Calculated properties

Al4 As4 Ga1 Sb1 [F222] by DFT-HSE06 → calculated widest band gap in the vicinity of the Fermi level 1.613 eV, calculated highest occupied to lowest unoccupied eigenvalue gap 1.613 eV
Li2 O3 Ta1 [Fddd], Li-site Cd (site 1 of 2), 12.5% Cd substitution by DFT-r2SCAN → calculated widest band gap in the vicinity of the Fermi level 2.559 eV
germanium disulfide [P42/nmc], S-site Sn, 1 out of 16 by HSE06+D3(BJ) → calculated widest band gap in the vicinity of the Fermi level 1.302 eV, calculated highest occupied to lowest unoccupied eigenvalue gap 1.302 eV [measured: undoped GeS2 (phase not stated): band gap = 3.4 eV]
Cd3 Hg1 Te4 [I-42m] by DFT-HSE06 → calculated widest band gap in the vicinity of the Fermi level 1.083 eV, calculated highest occupied to lowest unoccupied eigenvalue gap 1.083 eV [measured: Cd0.75Hg0.25Te (alloy, F-43m): optical gap = 1.03 eV (film, electrodeposited, annealed at 300 C, optical absorption)]
CdZn5O6 [C222], neutral O vacancy (next to 1 Cd and 3 Zn), 24-atom cell by DFT (LDA) → calculated widest band gap in the vicinity of the Fermi level 1.327 eV, calculated highest occupied to lowest unoccupied eigenvalue gap 1.327 eV
SbSeCl [P21/m] by DD-r2SCANH → calculated widest band gap in the vicinity of the Fermi level 1.604 eV, calculated highest occupied to lowest unoccupied eigenvalue gap 1.604 eV
Ba3SrTa2O9 [P63/m] by GW (G0W0 from r2SCAN) → calculated widest band gap in the vicinity of the Fermi level 6.183 eV, calculated highest occupied to lowest unoccupied eigenvalue gap 6.183 eV
Ag1 Br4 Cs5 [I4/mmm], Cs-site K (next to 6 Br), 20% K substitution by DFT-HSE06 → calculated widest band gap in the vicinity of the Fermi level 1.964 eV, calculated highest occupied to lowest unoccupied eigenvalue gap 1.964 eV
γ-InSe [R3m], Cr substituting for Se (site 2 of 2), 1 in 14 by HISS → calculated widest band gap in the vicinity of the Fermi level 0.660 eV, calculated highest occupied to lowest unoccupied eigenvalue gap 0.000 eV, total spin moment m_s of the cell 4 μ_B, largest atomic spin magnetic moment 4.300 μ_B [measured: undoped InSe (R3m): band gap = 1.22 eV (modulated reflectance at room temperature)]
Hf1 Rb4 Te4 [I-42m], Te-site P, 1 out of 16 by DFT-HSE06 → calculated widest band gap in the vicinity of the Fermi level 1.697 eV, calculated highest occupied to lowest unoccupied eigenvalue gap 1.088 eV, total spin moment m_s of the cell 1 μ_B, largest atomic spin magnetic moment 0.438 μ_B
bismuth vanadate [Pnna] by DFT-HSE06 → calculated widest band gap in the vicinity of the Fermi level 3.550 eV, calculated highest occupied to lowest unoccupied eigenvalue gap 3.550 eV
Mn1 Na1 O4 Rb2 [P21/m] by DD-RSH-CAM → calculated widest band gap in the vicinity of the Fermi level 6.023 eV, calculated highest occupied to lowest unoccupied eigenvalue gap 6.023 eV, largest atomic spin magnetic moment 2.316 μ_B